Calculated properties

crystal  symmetry  system  functional  remark  result  expt.
Zr3TiO8  P-43m  Bi substituting for Ti, 1 in 4  vdW-DF-C09  -  calculated largest eigenvalue gap in the neighborhood of the Fermi level 1.497 eV; calculated gap between the highest occupied and lowest unoccupied levels 0.255 eV  -
delafossite AgAlO2  R-3m  H substituting for O, 1 in 14  HSE06  -  calculated largest eigenvalue gap in the neighborhood of the Fermi level 2.556 eV; calculated gap between the highest occupied and lowest unoccupied levels 0.000 eV  undoped AgAlO2 (R-3m): optical gap = 3.6 eV (powder, diffuse reflectance)
TiAg2BaF8  P2/m  neutral F vacancy (1-fold site), 36-atom supercell  r2SCAN+rVV10  -  calculated largest eigenvalue gap in the neighborhood of the Fermi level 1.817 eV; calculated gap between the highest occupied and lowest unoccupied levels 0.126 eV  -
Zn2HgCdTe4  Amm2  neutral Cd-on-Hg antisite defect, 32-atom supercell  HSE06  -  calculated largest eigenvalue gap in the neighborhood of the Fermi level 1.345 eV; calculated gap between the highest occupied and lowest unoccupied levels 1.345 eV  -
AlB2N3  Pm  S substituting for N (site 4 of 6), 1 in 36  HSE06  -  calculated largest eigenvalue gap in the neighborhood of the Fermi level 3.545 eV; calculated gap between the highest occupied and lowest unoccupied levels 0.000 eV  -
Zn5HgMg2S8  P3m1  neutral S vacancy (site 2 of 8), 64-atom supercell  DD-RSH-CAM  -  calculated largest eigenvalue gap in the neighborhood of the Fermi level 2.376 eV; calculated gap between the highest occupied and lowest unoccupied levels 2.376 eV  -
Li6PO5Br  F-43m  neutral O vacancy (4-fold site), 52-atom supercell  HSE06  -  calculated largest eigenvalue gap in the neighborhood of the Fermi level 5.927 eV; calculated gap between the highest occupied and lowest unoccupied levels 5.927 eV  -
ordered CdS0.25Te0.75  Pmm2  Al incorporated on the Cd sublattice (next to 4 Te), 1 of 16 replaced  rMS-RPBEl  -  calculated largest eigenvalue gap in the neighborhood of the Fermi level 0.837 eV; calculated gap between the highest occupied and lowest unoccupied levels 0.000 eV  -
1T-platinum(IV) sulfide  -  -  HSE06  -  calculated largest eigenvalue gap in the neighborhood of the Fermi level 0.972 eV; calculated gap between the highest occupied and lowest unoccupied levels 0.972 eV  band gap = 0.95 eV (layer-type structure)
InGaAl2N4  I-42m  -  HSE06  -  calculated largest eigenvalue gap in the neighborhood of the Fermi level 3.143 eV; calculated gap between the highest occupied and lowest unoccupied levels 3.143 eV  -
tetragonal PTO  P4mm  Rh incorporated on the Pb sublattice, 1 of 8 replaced  HSEsol  doubtful  calculated largest eigenvalue gap in the neighborhood of the Fermi level 2.081 eV  -
zirconium germanate  I4_1/a  -  HISS+SOC  -  calculated largest eigenvalue gap in the neighborhood of the Fermi level 6.898 eV; calculated gap between the highest occupied and lowest unoccupied levels 6.898 eV  -